TiV₂ in P3̄m1, no. 164
functional: r2SCAN+rVV10
energy of formation: 0.02 eV per atom

HgAl2GeAs4 in I-42m
functional: hybrid DFT (HSE06)
calculated least direct gap: 1.32 eV
calculated band gap with spin-orbit coupling: 1.20 eV

MnAl₂O₄ spinel, temperature: 300, grain: 20
functional: Boltzmann equation in r2SCAN+U
remark: without scattering by spins
mean lattice thermal conductivity at 300 K by the Boltzmann equation in r2SCAN+U: 18.78 W/(m K)
lattice thermal conductivity in its worst direction at 300 K by the Boltzmann equation in r2SCAN+U: 18.78 W/(m K)
ratio of the best direction's lattice thermal conductivity to the worst's at 300 K by the Boltzmann equation in r2SCAN+U: 1.00
mean lattice thermal conductivity in r2SCAN+U at 300 K in grains of 20 nm: 6.5 W/(m K)

ZnAlGe5P3 in Imm2
functional: DFT (r2SCAN)
shear modulus: 51 GPa
Young's modulus: 127 GPa

TaNi₂B₂ in I4/mmm, no. 139
functional: DFT-PBEsol
energy of formation: -0.59 eV per atom

Zn₂GeS₄ in I4̄2m, no. 121
functional: DFT (r2SCAN)
shear modulus: 28 GPa
Young's modulus: 69 GPa

Hg₃BeS₄ in I4̄2m, no. 121
functional: DFT (r2SCAN)
volume: 22.4 Å³ per atom

PrFeN₂ in Cmcm, no. 63, double counting: following, bands: pbesol, kelvin: 600, wavelength: 633
functional: PBEsol+DMFT at 600 K with no U on the anions, paramagnetic, from the conductivity under 0.5 eV
remark: as a metal, which may be false
plasma energy of the conductivity under 0.5 eV by DMFT: 3.67 eV

Be₈Si₃ in Ibam, no. 72, (001)-oriented surface
functional: DFT (r2SCAN)
remark: perhaps lowered by a distortion
surface energy: 0.47 J/m²

monoclinic HfO₂ in P2₁/c, no. 14
functional: DFT (r2SCAN)
lattice thermal conductivity along a at 300 K by the Boltzmann equation in r2SCAN: 12.27 W/(m K)
lattice thermal conductivity along b at 300 K by the Boltzmann equation in r2SCAN: 13.83 W/(m K)
lattice thermal conductivity along c at 300 K by the Boltzmann equation in r2SCAN: 10.59 W/(m K)
free path beyond which half of the heat is carried at 300 K by the Boltzmann equation in r2SCAN: 38.3 nm
mean lattice thermal conductivity with one isotope of each element at 300 K by the Boltzmann equation in r2SCAN: 12.38 W/(m K)
share of the heat-carrying phonons' scattering that is by four-phonon collisions at 300 K by the Boltzmann equation in r2SCAN: 3.5 %
measured: thermal conductivity 1.14 W/(m K) (monoclinic), thermal conductivity 1.67 W/(m K) (monoclinic, 311 K)

delafossite CuCoO₂ in R3̄m, no. 166, element: Co
functional: PBEsol+U+V
mean U by linear response: 8.66 eV
mean V to the ligands by linear response: 1.11 eV
d share of the valence-band top by PBEsol+U+V: 80 %

Bi2MgO4 in P42/mbc
functional: hybrid DFT (HSE06)
calculated band gap: 3.38 eV

Cu₇S₃Cl₄ in Cm, no. 8
functional: DFT (r2SCAN)
volume: 18.7 Å³ per atom

cristobalite-like GeSe₂ in I4̄2d, no. 122
functional: hybrid DFT (HSE06)
calculated least direct gap: 2.71 eV
measured: GeSe2 (P21/c): band gap 2.5 eV (crystalline)

In₃Se₄ in C2/m, no. 12, start: r²SCAN
functional: G0W0@r2SCAN
lifetime of electrons at 2 eV by G0W0: 4.8 fs
inelastic mean free path of electrons at 2 eV by G0W0: 2.4 nm
lifetime of holes at 2 eV by G0W0: 13.3 fs
inelastic mean free path of holes at 2 eV by G0W0: 5.2 nm
inelastic mean free path of electrons at 5 eV by G0W0: 1.5 nm

Sc₂Ti₅O₁₃ in C2/c, no. 15
functional: Meep, on r2SCAN with the gap of HSE06
efficiency of a flat lens's zone at 365 nm: 83 %

Co₃Si₈ in Pm3̄m, no. 221
functional: DFT (r2SCAN)
shear modulus: 81 GPa
Young's modulus: 208 GPa

OsB₄ in P4₂/nmc, no. 137
functional: hybrid DFT (HSE06)
calculated band gap: 2.73 eV

MnCO₃ in P2/c, no. 13
functional: Boltzmann equation in the hybrid HSE06
share of the lattice thermal conductivity that is tunnelling between modes at 300 K by the Boltzmann equation in HSE06: 11.29 %
mean width of the phonons, as a share of their frequency, in HSE06 at 300 K: 3.4 %

MnFeS₂ in P3̄m1, no. 164
functional: DFT (r2SCAN)
energy of formation: -0.75 eV per atom

ScHfB₄ in C2/m, no. 12
functional: DFT-PBEsol
energy of formation: -1.00 eV per atom

RbKAu₄ in F4̄3m, no. 216
functional: r2SCAN, from the optical spectrum
plasma energy of the free electrons: 4.83 eV

Na2FeRhO4 in P2/m, gap: HSE06, wavelength: 193, thickness: 500
functional: an independent-particle absorption spectrum (r2SCAN+U, shifted to HSE06's gap)
calculated height of the onset of absorption above the band gap: 0.02 eV
refractive index at 193 nm: 2.74
birefringence at 193 nm: 0.263

Pr₂O₂Se in P3̄m1, no. 164
functional: r2SCAN+rVV10
volume: 19.9 Å³ per atom
measured: volume 19.57 Å³/atom (diffraction)